First-principles data

Calculations on Hf₃NbTe₂ (#99) with r²SCAN+D4 yield a V/N of 24 A^3/atom.

Calculations on CuMnVO₄ (#63) with r2SCAN meta-GGA yield a formation enthalpy of -2.0 eV/atom.

Calculations on Na₂Ta₃W₆H₁₁ (#44) with r2SCAN meta-GGA yield a net magnetization of 0.0 μB/atom.

With r2SCAN meta-GGA, we obtain for SrPbUO₆ (#4) (no spin) a crystallographic density D_x of 7.18 g/cm³ and a cohesive energy of the solid of 5.54 eV/atom.

With r2SCAN meta-GGA, we obtain for Mn2Al3Si2 (I4/mmm) a net magnetization of 0.0 μB/atom.

Calculations on Li2BaGeSe4 (I-42m) with GGA-PBE yield a calculated electronic band gap of 1.3 eV. As measured, it has a band gap of 2.4 eV (powder).

Calculations on KNd₂NbO₆ (#12) with HSE06 hybrid DFT yield a crystallographic density D_x of 5.67 g/cm³ and a decomposition energy ΔE_d (compound minus competing phases) of -20 meV/atom.

Calculations on CaNi₂Ge₂ (#139) with r²SCAN+rVV10 yield a −ΔE_rxn for N₂ uptake of 1.65 eV per molecule.

With r2SCAN meta-GGA, we obtain for Nb3InH (Ama2) a crystallographic density D_x of 8.43 g/cm³, a decomposition energy ΔE_d (compound minus competing phases) of 20 meV/atom, a cohesive energy of the solid of 4.96 eV/atom and a DOS at the Fermi level of 1.01 per eV per atom.

Calculations on Zr3Pd3Bi4 (I-43d) with r²SCAN+rVV10 yield a V/N of 22 A^3/atom.

Calculations on ZnThN₂ (#129) with r2SCAN meta-GGA yield a formation enthalpy of -0.9 eV/atom.

With r2SCAN meta-GGA, we obtain for Co9Ni4H3 (R-3m) (remark: the magnetic order is undecided) a maximum local moment m_max of 1.97 μB, a μ_0M_s of 1.40 T, an absolute value of the spin polarization at E_F of 59 % and a FM stabilisation energy against the most favourable competing order of 1 meV per magnetic atom.